Computed values

With TASK, we obtain for rhombohedral InGaSe2 in R3m (using the InAlSe2 cell parameters) a density of states within about 0.2 eV of the Fermi level of 0.083 states/eV per atom. Calculations on orthorhombic WTiNb2C4 in Pmm2 (using the WTiMo2C4 cell parameters) with r2SCAN yield a density of states within about 0.2 eV of the Fermi level of 0.483 states/eV per atom. With r2SCAN, we obtain for tetragonal ScPtPd2 in P4/mmm (at 5 GPa) a density of states within about 0.2 eV of the Fermi level of 0.662 states/eV per atom and a mean Fermi velocity of 3.975 10⁵ m/s. Calculations on trigonal CaIrPtO6 in P312 with PBEsol yield a density of states within about 0.2 eV of the Fermi level of 0.270 states/eV per atom, a spin polarisation near the Fermi level of -7.11 % and a largest spin moment on one atom of 1.031 μB. With PBEsol, we obtain for tetragonal SrPt2GaAl in I-4m2 a density of states within about 0.2 eV of the Fermi level of 0.463 states/eV per atom, a shear modulus (Hill average) of 27.19 GPa, a Young's modulus (Hill average) of 74.98 GPa, an elastic constant C11 of 125.2 GPa, an elastic constant C12 of 83.60 GPa and an elastic constant C13 of 93.51 GPa. Calculations on MgCuO2 in Cmme (-1.5% uniaxial strain along [010]) with rev-vdW-DF2 yield a density of states within about 0.2 eV of the Fermi level of 0.249 states/eV per atom. Calculations on trigonal Zr2Nb4C3 in P-3m1 with LDA (VWN) yield a density of states within about 0.2 eV of the Fermi level of 0.839 states/eV per atom. With r2SCAN+SOC, we obtain for tetragonal Zr2CuGe in P4/mmm (using the Ti2CuGe cell parameters) a density of states within about 0.2 eV of the Fermi level of 0.610 states/eV per atom. With r2SCAN, we obtain for orthorhombic TaNbMo8 in Cmmm a density of states within about 0.2 eV of the Fermi level of 0.450 states/eV per atom. With HSE06, we obtain for orthorhombic Ti2TaMoSi4 in Pmm2 a density of states within about 0.2 eV of the Fermi level of 0.365 states/eV per atom. Calculations on tetragonal TaAsP in P4/nmm with r2SCAN yield a density of states within about 0.2 eV of the Fermi level of 0.343 states/eV per atom, a Drude plasma energy (mean over directions) of 4.939 eV, a Drude plasma energy (in the basal plane) of 5.612 eV, a Drude plasma energy (along c) of 3.191 eV, a resistivity times mean free path, ρλ (mean over directions) of 13.82 10⁻¹⁶ Ω m² and a resistivity times mean free path, ρλ (in the basal plane) of 11.10 10⁻¹⁶ Ω m². With AM05, we obtain for rhombohedral Sc2Fe3Ir in R-3m a density of states within about 0.2 eV of the Fermi level of 0.966 states/eV per atom, a spin polarisation near the Fermi level of -3.19 % and a largest spin moment on one atom of 1.771 μB. With r2SCAN, we obtain for LaY3 in P-6m2 (on the lattice of LaSc3) a density of states within about 0.2 eV of the Fermi level of 1.481 states/eV per atom, a mean Fermi velocity of 2.670 10⁵ m/s, a Drude plasma energy (mean over directions) of 3.640 eV, a Drude plasma energy (in the basal plane) of 3.414 eV, a Drude plasma energy (along c) of 4.056 eV and a resistivity times mean free path, ρλ (mean over directions) of 12.67 10⁻¹⁶ Ω m². With r2SCAN+rVV10, we obtain for L10 FePt in P4/mmm a density of states within about 0.2 eV of the Fermi level of 0.613 states/eV per atom, a mean Fermi velocity of 5.361 10⁵ m/s, a spin polarisation near the Fermi level of -54.88 % and a largest spin moment on one atom of 3.232 μB. In the lab, it shows an ordered moment of 2.8 μB (for Fe, by neutron diffraction, on a bulk sample). Calculations on orthorhombic ZnGa3Si4 in Imm2 with LDA yield a density of states within about 0.2 eV of the Fermi level of 0.389 states/eV per atom. Calculations on rhombohedral LaPtCuGa in R3m with vdW-DF2 yield a density of states within about 0.2 eV of the Fermi level of 0.622 states/eV per atom and a mean Fermi velocity of 4.827 10⁵ m/s. With MS2, we obtain for IrRhZnGa in F-43m a density of states within about 0.2 eV of the Fermi level of 0.242 states/eV per atom and a mean Fermi velocity of 9.273 10⁵ m/s. With HSE06, we obtain for tetragonal MgZrZn in P4/nmm ((001)-plane biaxial strain: +2.4%) a density of states within about 0.2 eV of the Fermi level of 0.576 states/eV per atom and a mean in-plane stress, positive in tension of -0.554 GPa. Calculations on cubic TiTaWGa in F-43m (using the TiTaWAl cell parameters) with LDA (remark: doubtful: the average over energy may be far from the value at the Fermi level itself, and can even change the other way) yield a density of states within about 0.2 eV of the Fermi level of 0.391 states/eV per atom. Calculations on YPt5As in P4/mmm with r2SCAN yield a density of states within about 0.2 eV of the Fermi level of 0.274 states/eV per atom. Calculations on cubic LaPt3B in Pm-3m with WC yield a density of states within about 0.2 eV of the Fermi level of 0.760 states/eV per atom. With N12, we obtain for Sc3SiTe2 in Immm a density of states within about 0.2 eV of the Fermi level of 0.387 states/eV per atom. Calculations on β-Sn in I41/amd (uniaxial strain ∥ [100]: +1.5%) with optB88-vdW yield a density of states within about 0.2 eV of the Fermi level of 0.512 states/eV per atom, a mean Fermi velocity of 12.04 10⁵ m/s, an energy relative to the unstrained cell of 0.789 meV/atom and a uniaxial stress, positive in tension of 0.662 GPa. Calculations on rhombohedral In4N3Sb in R3m with PBEsol yield a density of states within about 0.2 eV of the Fermi level of 0.200 states/eV per atom. With optB88-vdW, we obtain for hexagonal AgCu2Pt in P-6m2 a density of states within about 0.2 eV of the Fermi level of 0.343 states/eV per atom and a mean Fermi velocity of 9.008 10⁵ m/s. With rev-vdW-DF2, we obtain for hexagonal Ti4SiC2As in P-6m2 a density of states within about 0.2 eV of the Fermi level of 0.466 states/eV per atom. Calculations on tetragonal Ti2NiB2 in P4/mbm with rMS-RPBEl yield a density of states within about 0.2 eV of the Fermi level of 0.581 states/eV per atom. Calculations on CaPdNiP2 in I-4m2 (+1.2% uniaxial strain along [001]) with LDA yield a density of states within about 0.2 eV of the Fermi level of 0.443 states/eV per atom. Calculations on tetragonal Cu2STe in P-4m2 ((100)-plane biaxial strain: +1.6%) with PBEsol yield a density of states within about 0.2 eV of the Fermi level of 0.625 states/eV per atom, a mean Fermi velocity of 4.700 10⁵ m/s, a Drude plasma energy (mean over directions) of 4.784 eV, a resistivity times mean free path, ρλ (mean over directions) of 12.43 10⁻¹⁶ Ω m², an energy relative to the unstrained cell of 2.856 meV/atom and a mean in-plane stress, positive in tension of 1.252 GPa. Calculations on AuCu3-type YTl3 with r2SCAN yield a density of states within about 0.2 eV of the Fermi level of 0.506 states/eV per atom, a mean Fermi velocity of 6.915 10⁵ m/s, a shear modulus (Hill average) of 18.32 GPa, a Young's modulus (Hill average) of 49.43 GPa, an elastic constant C11 of 73.70 GPa and an elastic constant C12 of 44.90 GPa. Calculations on hexagonal ZnCu in P-6m2 with PBEsol yield a density of states within about 0.2 eV of the Fermi level of 0.301 states/eV per atom, a mean Fermi velocity of 10.25 10⁵ m/s, a Drude plasma energy (mean over directions) of 8.825 eV, a Drude plasma energy (in the basal plane) of 8.575 eV, a Drude plasma energy (along c) of 9.305 eV and a resistivity times mean free path, ρλ (mean over directions) of 7.315 10⁻¹⁶ Ω m². Calculations on tetragonal WPt3Zn2 in P4/mmm with r2SCAN-L yield a density of states within about 0.2 eV of the Fermi level of 0.422 states/eV per atom.